First-principles data

Sc2RuZn2 (I4/mmm) by HSE06 hybrid DFT -> enthalpy of formation -0.5 eV atom⁻¹
In2AlP2As (I-4m2) by SG4 (remark: doubtful) -> static εr 14
Sr2Ca2Cd2As2SbP (Cm) by vdW-DF-cx -> hole conductivity effective mass (directional harmonic mean) 0.194 m_e, excess enthalpy over a mechanical mixture of Cmc21 SrCaCdAsSb and Cmc21 SrCaCdAsP 13.17 meV/atom
AlN (P42/mnm), +1% biaxial strain in the (110) plane by r2SCAN meta-GGA -> lattice strain Δd/d0 of the (110) planes -0.567 %
ScCoIr2B2 (Cccm), +1% biaxial strain in the (010) plane by HSE03 -> density of states within about 0.4 eV of the Fermi energy 0.284 states/eV per atom, strain energy 3.518 meV/atom, avg. in-plane stress (+ = tension) 4.713 GPa
Mg2Zn3O5 (Imm2) by r2SCAN meta-GGA -> average high-frequency dielectric constant 3.611, mean long-wavelength refractive index 1.900
TiSeTe (P3m1) by rVV10 (remark: without LO-TO splitting) -> maximum zone-center phonon frequency (no LO-TO splitting) 287 cm^-1
vanadium monoxide (P4/nmm), +1.5% shear strain between [100] and [001] by r2SCAN meta-GGA (remark: without LO-TO splitting) -> maximum zone-center phonon frequency (no LO-TO splitting) 501 cm^-1
BaSrCu3O5 (Amm2), -3% biaxial strain in the (001) plane, other dimensions held by r2SCAN meta-GGA -> density of states within about 0.2 eV of the Fermi energy 0.307 states/eV per atom, avg. in-plane stress (+ = tension) -8.162 GPa
Ta4InC2P (P-6m2) by MACE-MPA-0 (machine-learned potential) -> bulk modulus B0 218 GPa
Sc5Y3N8 (P4mm) by DFT (PBEsol) -> computed Eg 0.0 eV
MoNi2Al (P4/mmm) by PET-OMat-S (machine-learned potential) -> lowest optical phonon frequency at Γ (imaginary shown as negative) 155.1 cm^-1
Ca3S2Te (P-3m1) by TASK -> hole conductivity effective mass (directional harmonic mean) 0.535 m_e
titanium trisulfide (Cmcm), -1.5% biaxial strain in the (010) plane by HSE06+D3(BJ) -> cell volume per atom 17 Å³ per atom [observed: unstrained TiS3 (P21/m): volume 18.12 Å³/atom (293 K, diffraction)]
TiAuSi2 (P4/mmm), on the lattice of TiAuAl2 by r2SCAN+SOC -> computed Eg 0.0 eV
CsRb4I2Cl3 (Immm) by DFT (PBEsol) -> computed Eg 3.9 eV